Within TASK, a substitutional tellurium impurity at the sulfur site (next to 6 Mg) in hexagonal MgPbSSe in P-6m2 (1/8 substitution) is found to have a calculated largest spacing between adjacent energy levels near the Fermi level of 1.688 eV and a calculated HOMO-LUMO gap of 1.688 eV.

Within HSE06, BaGeOsO6 in P312 (remark: doubtful) is found to have a calculated largest spacing between adjacent energy levels near the Fermi level of 1.430 eV.

Na substituting for Li in LiInP2O7 in P21 (1 in 6) was studied in CAM-B3LYP, where its calculated largest spacing between adjacent energy levels near the Fermi level equals 9.482 eV and its calculated HOMO-LUMO gap equals 9.482 eV.

Within HSE06, monoclinic Gd2SCl4 in C2/c is found to have a calculated largest spacing between adjacent energy levels near the Fermi level of 4.456 eV, a calculated HOMO-LUMO gap of 4.456 eV and a maximum atom-resolved spin moment of 7.008 μ_B.

Within HSE06, triclinic Cd6HgTe7 in P1 is found to have a calculated largest spacing between adjacent energy levels near the Fermi level of 1.255 eV and a calculated HOMO-LUMO gap of 1.255 eV.

Sr substituting for Rb in Rb2NiCl5 in I4mm (1 in 8) was studied in HSE06, where its calculated largest spacing between adjacent energy levels near the Fermi level equals 1.020 eV, its calculated HOMO-LUMO gap equals 0.290 eV, its total spin magnetic moment of the cell equals 5 μ_B and its maximum atom-resolved spin moment equals 1.481 μ_B.

A substitutional niobium impurity at the titanium site (site 1 of 2) in monoclinic Cu2Ti3O8 in C2/m (1/6 substitution) was studied in HSE06 (remark: not the ground state), where its calculated largest spacing between adjacent energy levels near the Fermi level equals 2.324 eV, its calculated HOMO-LUMO gap equals 0.000 eV, its total spin magnetic moment of the cell equals 3 μ_B and its maximum atom-resolved spin moment equals 0.720 μ_B.

Within DD-r2SCANH, Ge substituting for Ti in ilmenite-type ZnTiO3 in R-3 (1 in 8) is found to have a calculated largest spacing between adjacent energy levels near the Fermi level of 5.358 eV and a calculated HOMO-LUMO gap of 5.358 eV. In the lab, undoped ZnTiO3 (R-3) shows a band gap of 3.1 eV.

Within GW (G₀W₀@r2SCAN), hexagonal In2AlN3 in P63mc is found to have a calculated largest spacing between adjacent energy levels near the Fermi level of 1.220 eV and a calculated HOMO-LUMO gap of 1.220 eV.

A neutral Be vacancy in BeGaAlSe4 in I-4 (56-atom cell) was studied in PBEsol (remark: doubtful), where its calculated largest spacing between adjacent energy levels near the Fermi level equals 0.651 eV.

Within PBEsol, a neutral lanthanum vacancy in rhombohedral CaLaPTe in R3m (supercell of 28 atoms) is found to have a calculated largest spacing between adjacent energy levels near the Fermi level of 0.803 eV and a calculated HOMO-LUMO gap of 0.000 eV.

Cr substituting for Bi in Bi2Si3O9 in P63/m (1 in 4) was studied in HSE06, where its calculated largest spacing between adjacent energy levels near the Fermi level equals 4.226 eV, its calculated HOMO-LUMO gap equals 4.226 eV, its total spin magnetic moment of the cell equals 3 μ_B and its maximum atom-resolved spin moment equals 2.854 μ_B.

Within r²SCAN, a substitutional cadmium impurity at the scandium site (site 1 of 2) in orthorhombic Sc2S3 in Fddd (1/16 substitution) is found to have a calculated largest spacing between adjacent energy levels near the Fermi level of 1.454 eV and a calculated HOMO-LUMO gap of 0.000 eV. Experimentally, undoped Sc2S3 (Fddd) has a band gap of 2.53 eV (powder, diffuse reflection spectroscopy).

A neutral arsenic antisite on the phosphorus site in tetragonal InAl3P2As2 in P-4m2 (supercell of 32 atoms) was studied in HSE06, where its calculated largest spacing between adjacent energy levels near the Fermi level equals 1.932 eV and its calculated HOMO-LUMO gap equals 1.932 eV.

Within HISS, a substitutional sulfur impurity at the oxygen site (site 7 of 8) in monoclinic AgNb3O8 in Cm (doped with 4.17% sulfur) is found to have a calculated largest spacing between adjacent energy levels near the Fermi level of 3.720 eV and a calculated HOMO-LUMO gap of 3.720 eV.

Within HSE06, a substitutional erbium impurity at the lanthanum site in orthorhombic perovskite LaGaO3 (1/8 substitution) (remark: doubtful) is found to have a calculated largest spacing between adjacent energy levels near the Fermi level of 5.505 eV. In experiments on undoped LaGaO3 (Pnma), the band gap is 4.4 eV.

Within r²SCAN, a substitutional phosphorus impurity at the oxygen site (5-fold site) in rhombohedral Ba3V2O8 in R-3m (doped with 3.12% phosphorus) (remark: doubtful) is found to have a calculated largest spacing between adjacent energy levels near the Fermi level of 1.458 eV. Experiment gives undoped Ba3V2O8 (R-3m) a band gap of 3.8 eV (powder, diffuse reflectance).

A neutral Al vacancy (4-fold site) in InAl2B3N6 in Cm (36-atom cell) was studied in HSE06 (remark: doubtful: the moment doesn't fit the electron count, so bands are partly filled on this k-mesh), where its calculated largest spacing between adjacent energy levels near the Fermi level equals 1.438 eV, its calculated HOMO-LUMO gap equals 0.000 eV, its total spin magnetic moment of the cell equals 2 μ_B and its maximum atom-resolved spin moment equals 0.543 μ_B.

Within r2SCAN+D3(BJ), a substitutional bismuth impurity at the silicon site in orthorhombic SiSe2 (1/16 substitution) is found to have a calculated largest spacing between adjacent energy levels near the Fermi level of 2.007 eV and a calculated HOMO-LUMO gap of 0.000 eV. Experimentally, undoped SiSe2 (phase not stated) has a band gap of 2.4 eV.

A substitutional chromium impurity at the cadmium site in tetragonal CdIn2O4 in I41/amd (1/4 substitution) was studied in HSE06, where its calculated largest spacing between adjacent energy levels near the Fermi level equals 1.143 eV, its total spin magnetic moment of the cell equals 4 μ_B and its maximum atom-resolved spin moment equals 3.611 μ_B.

tetragonal ordered Mg0.2Zn0.8Se in I-4 was studied in r2SCAN+D3(BJ), where its calculated largest spacing between adjacent energy levels near the Fermi level equals 2.217 eV and its calculated HOMO-LUMO gap equals 2.217 eV.

A neutral O interstitial in BiGaO3 in P-1 (30-atom cell) was studied in r2SCAN+D4, where its calculated largest spacing between adjacent energy levels near the Fermi level equals 1.636 eV and its calculated HOMO-LUMO gap equals 1.636 eV.

A neutral cadmium vacancy (site 1 of 5) in rhombohedral Cd5Zn2Te7 in R3m (supercell of 42 atoms) was studied in PBEsol, where its calculated largest spacing between adjacent energy levels near the Fermi level equals 0.443 eV and its calculated HOMO-LUMO gap equals 0.000 eV.

Al substituting for Zn (site 2 of 4) in CdZn2O3 in Pm (1 in 8) was studied in HSE06, where its calculated largest spacing between adjacent energy levels near the Fermi level equals 1.387 eV and its calculated HOMO-LUMO gap equals 0.000 eV.

Within PBEsol, monoclinic BaSrTiSe4 in P21/m is found to have a calculated largest spacing between adjacent energy levels near the Fermi level of 1.637 eV and a calculated HOMO-LUMO gap of 1.637 eV.

Within CAM-B3LYP+SOC, a neutral tin antisite on the germanium site (site 4 of 5) in monoclinic Sn2Ge5Se2Te5 in Cm (supercell of 42 atoms) is found to have a calculated largest spacing between adjacent energy levels near the Fermi level of 2.313 eV and a calculated HOMO-LUMO gap of 2.313 eV.

As substituting for Bi in SrBiNO5 in P1 (1 in 4) was studied in HSE06, where its calculated largest spacing between adjacent energy levels near the Fermi level equals 3.192 eV and its calculated HOMO-LUMO gap equals 3.192 eV.

orthorhombic ordered Mg0.75Zn0.25O in Imm2 was studied in RS-DDH, where its calculated largest spacing between adjacent energy levels near the Fermi level equals 5.529 eV and its calculated HOMO-LUMO gap equals 5.529 eV.

A neutral chromium antisite on the titanium site in monoclinic AgCrTiS4 in P2/m (supercell of 28 atoms) was studied in N12-SX (remark: doubtful: the moment doesn't fit the electron count, so bands are partly filled on this k-mesh), where its calculated largest spacing between adjacent energy levels near the Fermi level equals 0.760 eV, its calculated HOMO-LUMO gap equals 0.000 eV, its total spin magnetic moment of the cell equals 14.73 μ_B and its maximum atom-resolved spin moment equals 2.779 μ_B.

A sheet of Hf3TiS4Se4 was studied in HSE06, where its calculated largest spacing between adjacent energy levels near the Fermi level equals 1.110 eV and its calculated HOMO-LUMO gap equals 1.110 eV.

Within r2SCAN0, In3Al2PSb4 in R3m is found to have a calculated largest spacing between adjacent energy levels near the Fermi level of 1.121 eV and a calculated HOMO-LUMO gap of 1.121 eV.

triclinic In7GaPAs7 in P1 was studied in TASK, where its calculated largest spacing between adjacent energy levels near the Fermi level equals 0.713 eV and its calculated HOMO-LUMO gap equals 0.713 eV.